DFT-PBEsol predicts that LaNiAs2 (space group P4/nmm, No. 129) (-1% isotropic strain within the (001) plane) has an atomic volume of 19.6 Å3/atom.

PET-MAD-S 1.6 (machine-learned potential) gives Au3AlSbP (space group P21/m, No. 11) an enthalpy of formation of -0.03 eV atom⁻¹.

DFT-HSE06 predicts that TaSi3C4 (space group Amm2) (at 6 GPa) has a calculated electronic band gap of 0.00 eV.

r²SCAN+rVV10 gives SbI3 (space group P-31m, No. 162) a stiffness matrix element C33 of 18.73 GPa, a stiffness matrix element C44 of 4.06 GPa and a ν_H of 0.265.

DFT-r2SCAN gives InBNP (space group C2/m, No. 12) a hole effective mass (harmonic mean over directions) of 0.420 mₑ.

GFN1-xTB (tight binding) predicts that In4Al2P5As (space group P3m1, No. 156) (-0.8% isotropic strain within the (0001) plane) has an atomic volume of 24.4 Å3/atom.

DFT-PBEsol gives Rb2PbBr4 (space group C2/m, No. 12) (remark: doubtful: it relaxed to a cell whose proportions differ from the given one's by over 8%) an enthalpy of formation of -1.52 eV atom⁻¹.

HSE06+D3 predicts that SeOCl2 (space group P21/m) (remark: doubtful: two programs disagree under rev-vdW-DF2) has an a of 4.548 Å and a unit-cell edge length c of 4.436 Å.

r²SCAN+rVV10 predicts that C10H8I2N2Pd (space group C2/c) has an enthalpy of formation of -0.10 eV atom⁻¹.

In experiments on AgNCO (Cmcm), the optical gap is 4.0 eV (optical). HISS predicts that AgNCO (space group Cmcm, No. 63) has a calculated electronic band gap of 3.79 eV.

DFT-r2SCAN gives CuIn2Bi (space group R3m, No. 160) (under 3 GPa) an atomic volume of 23.5 Å3/atom.

DFT-HSE06 gives LiRuBi2O6 (space group R3, No. 146) (remark: not the ground state) a calculated electronic band gap of 1.34 eV.

vdW-DF-cx predicts that C7H4NiO2S7 (space group C2/c, No. 15) (under 4 GPa) has a calculated minimum direct energy gap of 0.340 eV.

DFT-PBEsol gives CdPbSSe (space group R3m, No. 160) an enthalpy of formation of -0.42 eV atom⁻¹.

DFT-PBEsol gives KTP-type RbTiPO5 (under 5 GPa) (remark: doubtful) an electron band mass of 2.09 mₑ.

DFT-PBEsol predicts that NbMoCu2Al4 (space group C222, No. 21) (remark: doubtful: it relaxed to a cell whose proportions differ from the given one's by over 8%) has a D(E) averaged from about 0.4 eV below to about 0.4 eV above E_F of 0.625 states/eV per atom and a total energy with respect to the P-4m2-ordered phase of -2.845 meV atom⁻¹.

TPSS predicts that PdAu2 (space group C2/m, No. 12) (-3.6% uniaxial deformation along [010]) has a D(E) averaged from about 0.2 eV below to about 0.2 eV above E_F of 0.363 states/eV per atom.

BEEF-vdW predicts that Eu2CuAu3Pb4 (space group C222) (remark: doubtful: it includes the strain energy of another functional's geometry) has an enthalpy of formation of -0.15 eV atom⁻¹.

DFT (LDA) gives Ag9Cu (space group P4/m, No. 83) (+3% isotropic strain within the (100) plane) a D(E) averaged from about 0.2 eV below to about 0.2 eV above E_F of 0.275 states/eV per atom.

PET-OMat-S (machine-learned potential) predicts that ordered Hg0.8Zn0.2Se0.2Te0.8 (space group R3m, No. 160) (+1% uniaxial deformation along [0001]) has an atomic volume of 34.4 Å3/atom.

PET-OMat-S (machine-learned potential) predicts that Zr4V2Ge5 (space group Ibam, No. 72) (remark: without LO-TO splitting) has a highest phonon wavenumber at q = 0 (without LO–TO splitting) of 290 1/cm.

MACE-MPA-0 (machine-learned potential) predicts that Mn6CN2 (space group P-31m, No. 162) (under 10 GPa) has an incompressibility of 214 GPa.

DFT-HSE06 predicts that V5Mn4Cu (space group P4/mmm, No. 123) has a calculated electronic band gap of 0.00 eV.

DFT-PBEsol gives Pb3Sn2ZnS6 (space group C2/m, No. 12) (remark: doubtful: the gap is so narrow that the bands may be crossed or inverted) a calculated electronic band gap of 0.05 eV.